formula; space group; case; experiment; functional; remark; result
NaFeO₂; C2/m; biaxially strained by +2% in the (001) plane, cell otherwise fixed; unstrained NaFeO2 (β, Pna21): ordered moment = 4.2 μB (for Fe, 290 K); AM05; -; "maximum site-projected spin moment 3.650 μB; energy difference ΔE with respect to the unstrained lattice 8.159 meV atom⁻¹; mean biaxial stress (tension positive) 5.848 GPa"
WZ AlAs; -; (0001)-plane biaxial strain: +1%; unstrained AlAs (zincblende, F-43m): smallest direct gap = 3.03 eV (300 K, excitonic gap, high impurity content, photoluminescence); PBE+D3(BJ); -; computed lowest direct band-gap energy E_dir 1.631 eV
WMoS₄; -; 2D sheet, uniaxially strained in-plane by +3%, normal to a shortest lattice vector, remaining dimensions unchanged; -; SevenNet-0 (machine-learned potential); -; "energy difference ΔE with respect to the unstrained lattice 8.898 meV atom⁻¹; 2D uniaxial stress σ (positive in tension) 3.185 N/m"
Mg2GeO4; Fd-3m; -; -; PBEsol; -; electron effective mass m* 0.33 m_e
MgSc2C2; P-6m2; -; -; PBE; without LO-TO splitting; highest optical phonon frequency at Γ 578 cm⁻¹
MgCo₆Si₄Ge₂; P3m1; (0001)-plane biaxial strain: +2%; -; PBEsol; -; "electronic DOS in a window of about ±0.4 eV centered on the Fermi energy 0.508 states/eV per atom; energy difference ΔE with respect to the unstrained lattice 11.63 meV atom⁻¹; mean biaxial stress (tension positive) 7.607 GPa"
NiPtSe₂; P3̄m1; -; -; MACE-MPA-0 (machine-learned potential); -; formation energy -0.16 eV atom⁻¹
4H-PbI₂; P6₃mc; -; PbI2 (P63mc): band gap = 2.49 eV (nanostructure, 27 nm, 4 K, band-edge exciton photoluminescence peak wavelength); RPBE; -; computed lowest direct band-gap energy E_dir 2.347 eV
BP; P6̄m2; -; -; r²SCAN; -; "electronic DOS in a window of about ±0.2 eV centered on the Fermi energy 0.290 states/eV per atom; average Fermi velocity 15.21 10⁵ m/s"
Y2O2Te; I4/mmm; +1% biaxial strain in the (001) plane; -; PBEsol; -; static dielectric constant 24.9
W₃GeSi₅; Fmm2; uniaxial [001] strain of -3%; -; r²SCAN; -; atomic volume 13.4 A^3/atom
InGaNSb; R3m; +1% biaxial strain in the (0001) plane; -; PBEsol; -; "a 3.910 Å; c-axis length 19.59 Å; density 6.152 g/cm^3; mean distance to the closest neighbouring atom 2.187 Å; smallest first-neighbour distance of nitrogen 1.932 Å; distance from nitrogen to the furthest atom in its first coordination sphere 1.932 Å"
In₂AlP₂Sb; Imm2; -; -; PET-MAD-S 1.6 (machine-learned potential); -; lowest Γ-point phonon frequency excluding acoustic modes (imaginary reported as negative) 54.90 cm⁻¹
MgLa₂O₄; I4/mmm; uniaxial [110] strain of +2.4%; -; PBE; -; "energy difference ΔE with respect to the unstrained lattice 3.970 meV atom⁻¹; applied uniaxial stress (σ > 0 for tension) 3.827 GPa"
HfTaNbN₃; I4mm; constrained to the HfTaNbC₃ lattice; -; PBE; -; electronic DOS in a window of about ±0.2 eV centered on the Fermi energy 0.363 states/eV per atom
LiGaAs2O7; C2; -; -; MACE-MPA-0 (machine-learned potential); -; atomic volume 11.9 A^3/atom
Pb₂TiSnO₆; P4/mmm; -; -; MACE-MPA-0 (machine-learned potential); -; lowest Γ-point phonon frequency excluding acoustic modes (imaginary reported as negative) -166.2 cm⁻¹
orthorhombic BaTiO₃; -; (010)-plane biaxial strain: -4.5%; unstrained BaTiO3 (Amm2): volume = 12.87 Å³/atom (diffraction); rigid-ion Morse (force field); doubtful; atomic volume 12.1 A^3/atom
Ga₂Al₂P₃As; Pm; (100)-plane biaxial strain: +3.6%; -; GW (G₀W₀@PBE); -; computed VBM–CBM gap 1.60 eV
HfSi2O6; C222; -2.4% biaxial strain in the (100) plane; -; PBE; doubtful; "hole effective mass (harmonic mean over directions) 2.382 m_e; energy difference ΔE with respect to the unstrained lattice 9.117 meV atom⁻¹"
C16 Zr₂Ni; I4/mcm; (001)-plane biaxial strain: +1%; -; PET-OMAD-S (machine-learned potential); -; "energy difference ΔE with respect to the unstrained lattice 1.954 meV atom⁻¹; mean biaxial stress (tension positive) 1.767 GPa"
BaCaZr₂O₆; Pmm2; -; -; SevenNet-l3i5 (machine-learned potential); without LO-TO splitting; highest optical phonon frequency at Γ 769 cm⁻¹
In4PSb3; Pmm2; +3.6% uniaxial strain along [001]; -; PBEsol; -; "distance from antimony to the furthest atom in its first coordination sphere 2.852 Å; ⟨ε⊥⟩ -1.214 %"
LiAgH2O2; Pm; -; -; PBE; -; formation energy -0.94 eV atom⁻¹